DFT-PBEsol gives BeHgS2 [R3m] a computed smallest direct gap of 0.850 eV. DFT-PBEsol gives Cs2RbAsF6 [Fm-3m] a computed smallest direct gap of 4.493 eV. DFT-r2SCAN predicts that the (100) surface plane of Cd3Zn2S3Se2 [Imm2] (film thickness 8.1 Å) has a computed smallest direct gap of 2.000 eV. As measured, bulk Rb2ZrCl4Br2 (alloy, Fm-3m) has an optical gap of 3.78 eV (optical band gap). DFT-HSE06 gives the (101) surface plane of Rb2ZrCl4Br2 [I4/m] (film thickness 11.9 Å) a computed smallest direct gap of 4.596 eV. HSE12s gives the (100) surface of Sr2TiO3F2 [P4/nmm] (9.4 Å film) a computed smallest direct gap of 5.146 eV. HISS predicts that the (10-10) surface plane of InAl2P2As [P6_3mc] (film thickness 3.5 Å) has a computed smallest direct gap of 3.011 eV. HISS gives the (110) surface plane of TiGeO4 [C2/m] (film thickness 7.0 Å) a computed smallest direct gap of 5.489 eV. SCAN+rVV10 predicts that NaLiO2 [P6_3/mmc] has a computed smallest direct gap of 2.295 eV. HSE12 gives CuHfNS [R-3m] a computed smallest direct gap of 3.207 eV. DFT-PBEsol predicts that the (010) surface plane of Ga2SSeTe [Cm] (film thickness 7.8 Å) has a computed smallest direct gap of 1.632 eV. r2SCAN+D3(BJ) predicts that the (001) surface plane of NaCl-type sodium hydride (film thickness 14.3 Å) has a computed smallest direct gap of 4.415 eV. HSEsol gives the (010) surface plane of ScBiSe3 [P2_1/m] (film thickness 7.9 Å) a computed smallest direct gap of 2.083 eV. DFT-HSE06 gives the (100) surface plane of SrZnBiSb [I4/mmm] (film thickness 4.5 Å) a computed smallest direct gap of 0.942 eV. DFT-HSE06 predicts that RbKCdO2 [I4mm] has a computed smallest direct gap of 2.992 eV. DFT-r2SCAN gives a (110) film of SrTiF6 (about 9 Å thick (on the ordered crystal's own axes), with Cl for the outermost F) a computed smallest direct gap of 0.744 eV. vdW-DF-cx gives the (100) surface plane of In4GaAsSb4 [I-4m2] (film thickness 9.0 Å) a computed smallest direct gap of 0.617 eV. r2SCAN+D3(BJ)-ATM predicts that the (11-20) surface plane of CsPdO6I [P312] (film thickness 7.7 Å) has a computed smallest direct gap of 0.444 eV. HISS predicts that CuBiO3 [P2_1/c] has a computed smallest direct gap of 2.615 eV. DFT-HSE06 predicts that the (110) surface of Rb2CdZn2O4 [C2/m] (6.5 Å film) (remark: doubtful: the cells may differ in a second way, such as a distortion that only some of them made, so their differences needn't come from the stated change) has a computed smallest direct gap of 3.089 eV. HISS+SOC predicts that the (010) surface plane of Ag2CdSiS3Se [Cm] (film thickness 7.8 Å) has a computed smallest direct gap of 2.939 eV. DFT-HSE06 predicts that the (010) surface plane of BaHOCl [Pnma] (film thickness 4.8 Å) has a computed smallest direct gap of 5.814 eV. In experiments on bulk AgInS2 (chalcopyrite, I-42d), the band gap is 1.9 eV (direct, at unspecified low temperature, electroreflectance). DFT-r2SCAN predicts that the (100) surface plane of silver indium disulfide [Pmn2_1] (film thickness 4.1 Å) has a computed smallest direct gap of 1.926 eV. GW (G0W0 from PBE) gives the (010) surface plane of YInSe3 [P2_1/m] (film thickness 4.1 Å) a computed smallest direct gap of 3.864 eV. DFT-HSE06 predicts that the (11-20) surface plane of CsAcTe2 [R-3m] (film thickness 7.2 Å) has a computed smallest direct gap of 2.036 eV.